DFT results

optB88-vdW run on ordered WVS₃.₅Se₀.₅ (Pm, monoclinic) finished: density of states within about 0.4 eV of the Fermi energy = 0.334 states/eV per atom, spin polarization P close to the Fermi level = -16.26 %, highest spin moment of any atom = 0.570 Bohr magnetons
PET-MAD-S 1.6 (machine-learned potential) run on AgBiO₂ (R-3m, rhombohedral) finished: stiffness matrix element C44 = 5.76 GPa, Hill-averaged Poisson ratio = 0.413
r2SCAN run on hexagonal zinc selenide, biaxial ε_∥ = +2.4%, (10-10) plane finished: calculated band-gap energy = 1.48 eV; vs expt.: unstrained ZnSe (wurtzite, P63mc): band gap = 2.8 eV (0 K, direct)
PBEsol run on FeInO₃ (R32, rhombohedral), at 4 GPa finished: cell volume per atom = 11.0 A^3/atom; vs expt.: FeInO3 (P63/mmc) at ambient pressure: volume = 11.67 Å³/atom (296 K, diffraction)
PBE run on sodium nitrite (Imm2, orthorhombic), [001], [100] shear strain component = +3% finished: calculated band-gap energy = 2.43 eV; vs expt.: unstrained NaNO2 (Imm2): optical gap = 3.22 eV (77 K, optical absorption onset)
PBE run on zirconium disulfide (Fm-3m, cubic) finished: cell volume per atom = 20.5 A^3/atom
SCAN run on platinum diselenide, isolated sheet finished: electron affinity χ = 4.22 eV
PBEsol run on LiAgNiTe₂ (C2/m, monoclinic) finished: mass density = 5.871 g/cm3, mean distance to the closest neighbouring atom = 2.639 angstrom, cell length a = 8.028 angstrom, b-axis length = 6.846 angstrom, unit cell dimension c = 5.284 angstrom, lattice parameter β (conventional cell) = 123.4 deg
optB88-vdW run on ZrMoC₂ (R-3m, rhombohedral), ε_[0001] = -2.4%, uniaxial finished: density of states within about 0.2 eV of the Fermi energy = 0.351 states/eV per atom, ⟨v_F⟩ = 4.754 10⁵ m/s, strain energy per atom = 9.001 meV per atom, longitudinal stress in uniaxial tension (+) or compression (−) = -10.53 GPa
PBE run on ordered ScGa₀.₅Al₀.₅O₃ (R3, rhombohedral), [0001], [1-100] shear strain component = +0.75% (remark: doubtful) finished: electron effective mass m* = 2.32 m_0
PBEsol run on AgCu₅Sn₂ (Pm, monoclinic), biaxial ε_∥ = -1%, (010) plane finished: cell volume per atom = 14.5 A^3/atom
r2SCAN run on InGaN2 (P3m1) finished: harmonic mean of the directional hole effective masses = 0.243 m_0
PBE run on Ho2Co7B3 (P6/mmm) (remark: 4f levels left out) finished: calculated band gap on the k-point mesh, which may exceed the true gap (0 if below 0.1 eV) = 0.00 eV
vdW-DF-C09 run on HfMoS4 (P-6m2), -0.5% biaxial strain in the (0001) plane (remark: doubtful) finished: density of states within about 0.2 eV of the Fermi energy = 0.135 states/eV per atom
PBE run on ordered Sn₀.₅Si₂.₅Ge₂C (Cm, monoclinic), +2.4% uniaxial deformation along [100], cell otherwise fixed finished: density of states within about 0.4 eV of the Fermi energy = 0.071 states/eV per atom, strain energy per atom = 5.120 meV per atom, longitudinal stress in uniaxial tension (+) or compression (−) = 3.691 GPa
PBE run on GdPtHgCd (F-43m, cubic), ε_[111] = +0.8%, uniaxial finished: cell volume per atom = 21.9 A^3/atom